Within DFT (PBEsol), MgHg₂Te₃ (#119) is found to have a volume per atom of 34.2 A^3/atom.
In the lab, SnO2 (P42/mnm) shows a volume of 11.92 Å³/atom (diffraction). α-PbO2-type SnO₂ was studied in SevenNet-0+D3(BJ) (machine-learned potential), where its volume per atom equals 12.2 A^3/atom.
Within DFT (PBEsol), ZrTiO₄ (#12) is found to have a volume per atom of 12.8 A^3/atom.
Within DFT (PBEsol), AgHF₂ (#166) is found to have a volume per atom of 13.9 A^3/atom.
Within DFT (PBEsol), Mg₃Zn₃TeSe₅ (#157) is found to have a volume per atom of 25.2 A^3/atom.
WSiC₂ (#186) was studied in MACE-MPA-0 (machine-learned potential), where its volume per atom equals 11.7 A^3/atom.
Y₄O₄TeSe (#65) was studied in DFT (PBEsol), where its volume per atom equals 17.9 A^3/atom.
FePbGeTaO₆ (#216) was studied in BLYP (remark: doubtful), where its volume per atom equals 13.3 A^3/atom.
Be₆TeSe₅ (#8) was studied in PET-OMat-S (machine-learned potential), where its volume per atom equals 18.2 A^3/atom.
NaScZn4N4 (P2/m) was studied in DFT (PBEsol), where its volume per atom equals 11.2 A^3/atom.
Experiment gives SnSe2 (P-3m1) a volume of 25.73 Å³/atom (diffraction). Within CHGNet 0.3.0+D3(BJ) (machine-learned potential), 1T-SnSe₂ is found to have a volume per atom of 24.6 A^3/atom.
Experiment gives MoFe2B4 (Immm) a volume of 8.47 Å³/atom (diffraction). MoFe₂B₄ (#71) was studied in SevenNet-0 (machine-learned potential), where its volume per atom equals 8.3 A^3/atom.
Within bond-order (force field), Cd₃SeTe₂ (#44) is found to have a volume per atom of 31.7 A^3/atom.
Experiment gives ZnAl2S4 (Fd-3m) a volume of 17.88 Å³/atom (diffraction). Within DFT (PBE), ZnAl₂S₄ (#227) is found to have a volume per atom of 18.4 A^3/atom.
Within DFT (PBE), InGaAl₂N₄ (#8) is found to have a volume per atom of 12.2 A^3/atom.
SnTiO4 (Pmn21) was studied in MACE-MPA-0 (machine-learned potential), where its volume per atom equals 11.6 A^3/atom.